DFT results

| Compound | Symmetry | System | Functional | Remark | Result | observed |
|---|---|---|---|---|---|---|
| HfAg2In | F-43m, #216 | - | WC | - | average DOS within approximately ±0.2 eV of the Fermi level 0.503 states/eV per atom; mean Fermi velocity ⟨vF⟩ 4.894 10⁵ m/s | - |
| MgAl2O4 | Cmcm | - | DFT (r2SCAN) | without LO-TO splitting | top zone-centre optical mode 807 cm-1 | MgAl2O4 (cubic spinel, Fd-3m): highest zone-centre phonon 768 cm⁻¹ (single crystal, confocal Raman) |
| β-molybdenum disilicide | - | -2.4% biaxial strain in the (10-10) plane | DFT (r2SCAN) | - | c lattice constant 6.419 Å; theoretical density 6.562 g/cc; average distance from each atom to its closest neighbor 2.500 Å; minimum distance from Si to its nearest neighbors 2.494 Å; maximum first-shell Si–neighbour separation r_max 2.712 Å; out-of-plane strain ε⊥ for the (10-10) orientation 1.289 % | unstrained MoSi2 (β, CrSi2 type, P6222): a = 4.596, c = 6.55 Å, density 6.32 g/cm³ |
| TiRu2NiAl2 | Cmmm, #65 | - | DFT (r2SCAN) | - | cell volume per atom 13.2 Å³ per atom | - |
| LaYV2O8 | I-4, #82 | -1% biaxial strain in the (100) plane | DFT (r2SCAN) | - | lowest optical phonon frequency at Γ (imaginary shown as negative) 117.0 cm-1; mean electronic dielectric constant ε∞ 4.584; static refractive index n(0) averaged over directions 2.141 | - |
| Cd7S3SeTe3 | R3m, #160 | - | SG4 | doubtful: it includes the strain energy of another functional's geometry | enthalpy of formation -0.42 eV per atom | - |
| rock-salt indium(III) nitride | - | +6.75% shear strain between [110] and [001] | hybrid DFT (HSE06) | - | lowest optical phonon frequency at Γ (imaginary shown as negative) 275.9 cm-1 | - |
| MnInSi | Pmmm, #47 | - | DFT (PBEsol) | - | magnetization M 0.00 μB/atom | - |
| CoCuPt8 | Cmmm, #65 | - | DFT (PBEsol) | - | lowest optical phonon frequency at Γ (imaginary shown as negative) 62.40 cm-1 | - |
| idealized high-cristobalite gallium orthophosphate | - | - | DFT (PBEsol) | - | lowest optical phonon frequency at Γ (imaginary shown as negative) -130.0 cm-1; mean electronic dielectric constant ε∞ 2.155; static refractive index n(0) averaged over directions 1.468; optical birefringence (extraordinary minus ordinary) 0.000 | GaPO4 (P3121): electronic permittivity 2.57 (optical); GaPO4 (cristobalite type): refractive index 1.56 (at 589 nm) |
| Y2FeNi | P4/mmm, #123 | - | PBEsol+SOC | - | magnetization M 0.40 μB/atom | - |
| ScCu2Au2Sn | Imm2, #44 | - | PET-MAD-S 1.6 (machine-learned potential) | doubtful: the cell and its end members may not have kept one structure | formation energy referenced to the F-43m phases of ScCu4Sn and ScAu4Sn -52.12 meV atom⁻¹ | - |
| MgInAlSe4 | I-4 | - | PET-MAD-S 1.6 (machine-learned potential) | - | G_Hill 18.05 GPa; polycrystalline Young's modulus (Hill) 45.95 GPa; elastic stiffness c11 48.86 GPa; elastic stiffness c12 21.12 GPa; elastic stiffness c13 29.19 GPa; elastic stiffness c33 47.82 GPa | - |
| SnPtS3Se | Cm, #8 | +1% uniaxial strain along [001] | MS-PBEl | - | calculated minimum direct band gap 1.375 eV | - |
| SrSiO3 (strontium metasilicate) | Pm-3m, #221 | at 5 GPa | r2SCAN+D4 | without LO-TO splitting | top zone-centre optical mode 668 cm-1 | - |
| Ga3AlN4 | P-43m | +0.8% biaxial strain in the (001) plane | DFT (PBEsol) | without LO-TO splitting | top zone-centre optical mode 688 cm-1 | - |
| RbIBr2 (rubidium dibromoiodide) | P6_3/mmc, #194 | - | DFT (LDA) | without LO-TO splitting | top zone-centre optical mode 216 cm-1 | - |
| CdYAuGa | F-43m, #216 | - | PET-OMat-S (machine-learned potential) | - | cell volume per atom 20.9 Å³ per atom | - |
| Mg4Si3GeN8 | P1, #1 | - | hybrid DFT (HSE06) | doubtful: it includes the strain energy of another functional's geometry | formation energy referenced to the Pna21 phases of MgSiN2 and MgGeN2 3.742 meV atom⁻¹ | - |
| Ta5V | Cmmm, #65 | - | SevenNet-l3i5 (machine-learned potential) | - | G_Hill 20.69 GPa; polycrystalline Young's modulus (Hill) 59.96 GPa; Poisson's ratio (Hill) 0.449; aggregate compressional wave velocity VP 3.865 km/s; transverse acoustic velocity vT in polycrystalline form 1.173 km/s; Debye temperature derived from elastic moduli 153.0 K | - |
| Ga4TeS3H4 | P1, #1 | - | PBEsol+D3(BJ) | doubtful: it relaxed to a cell whose proportions differ from the given one's by over 8% | electron band mass 0.41 mₑ | - |
| CaAl2S4 | I422 | - | DFT (PBEsol) | - | lowest optical phonon frequency at Γ (imaginary shown as negative) 74.64 cm-1; mean electronic dielectric constant ε∞ 5.276; Tr(κL)/3 at 300 K 2.906 W/m·K; κ_lat ⊥ c at 300 K 1.468 W/m·K; lattice thermal conductivity κL along c at 300 K 5.783 W/m·K; Tr(κL)/3 at 300 K with zero isotopic mass variance 2.927 W/m·K | - |
| rock-salt TaC | Fm-3m | - | HSE12s | - | cell volume per atom 11.0 Å³ per atom | volume 11.04 Å³/atom (diffraction) |
| HfTh2O3I6 | Cm, #8 | - | rVV10 | - | enthalpy of formation -2.37 eV per atom | - |